Computed values

r2SCAN gives Ga₂Hf₂NbTi (#164) a volume of 17.9 Å³ per atom.
r2SCAN gives CsHgS (#65) a volume of 44.4 Å³ per atom.
r2SCAN predicts that O₄Zn₅ (#26) has a volume of 12.3 Å³ per atom.
r2SCAN predicts that CrGeTm (#62) has a volume of 19.5 Å³ per atom.
r2SCAN predicts that N₃TaZr (#148) has a volume of 12.2 Å³ per atom.
r2SCAN+rVV10 gives Te₆TiZn₂Zr (#6) a volume of 28.6 Å³ per atom.
r2SCAN gives Ga5Si (P4/mmm) a volume of 19.2 Å³ per atom.
r2SCAN gives Cu₂InLaO₅ (#1) a volume of 13.5 Å³ per atom.
In the lab, BFeO3 (R-3c) shows a volume of 8.95 Å³/atom (diffraction). r2SCAN+U gives calcite-type BFeO₃ a volume of 9.0 Å³ per atom.
r2SCAN predicts that rocksalt BaO (#225) (spin-restricted) has a volume of 21.3 Å³ per atom.
r2SCAN predicts that C₂PtSr₃ (#166) has a volume of 21.5 Å³ per atom.
r2SCAN predicts that GaHf₂InMn₆Zr₂ (#3) has a volume of 17.3 Å³ per atom.
r2SCAN gives LaPt2Ge (P63/mmc) a volume of 20.9 Å³ per atom.
r2SCAN gives SiY₂ (#189) a volume of 25.4 Å³ per atom.
r2SCAN+rVV10 predicts that Mg2Sc2Se5 (C222) has a volume of 22.3 Å³ per atom.
r2SCAN predicts that C₂Sc₅ (#194) has a volume of 18.8 Å³ per atom.
r2SCAN gives Ir₈Ni₈Sc₆Si₇ (#225) a volume of 13.8 Å³ per atom.
r2SCAN+rVV10 predicts that As₂Sb₄Te₃ (#8) (spin-restricted) has a volume of 29.6 Å³ per atom.
r2SCAN+rVV10 gives BiCu₂Pd (#12) a volume of 16.6 Å³ per atom.
r2SCAN+rVV10 predicts that In₂PdSe₆Si (#2) has a volume of 25.5 Å³ per atom.
r2SCAN+U gives MgTiTeO6 (P312) a volume of 11.2 Å³ per atom.
r2SCAN gives Al₂Ba₂Se₅ (#61) a volume of 29.2 Å³ per atom.
In experiments on BeO (P63mc), the volume is 6.90 Å³/atom (diffraction). r2SCAN0 predicts that rocksalt BeO has a volume of 5.8 Å³ per atom.
r2SCAN gives Ca₂CuSe₃ (#156) a volume of 24.0 Å³ per atom.
r2SCAN gives Cl₃CuSn (#161) a volume of 26.6 Å³ per atom.
r2SCAN+rVV10 predicts that SSb₄Se₅ (#11) has a volume of 27.1 Å³ per atom.
r2SCAN+rVV10 predicts that CrSBr (P-3m1) has a volume of 21.2 Å³ per atom.
r2SCAN+rVV10 predicts that BiLaO₆Sb (#15) has a volume of 13.4 Å³ per atom.
rev-vdW-DF2 predicts that PdS₃Si (#12) has a volume of 20.8 Å³ per atom.
r2SCAN+U gives Cu₇LaO₁₂ (#204) a volume of 9.7 Å³ per atom.
r2SCAN gives Pd7Pt6Cu19 (R-3m) a volume of 13.2 Å³ per atom.
r2SCAN predicts that GeO₄Pd (#14) has a volume of 10.0 Å³ per atom.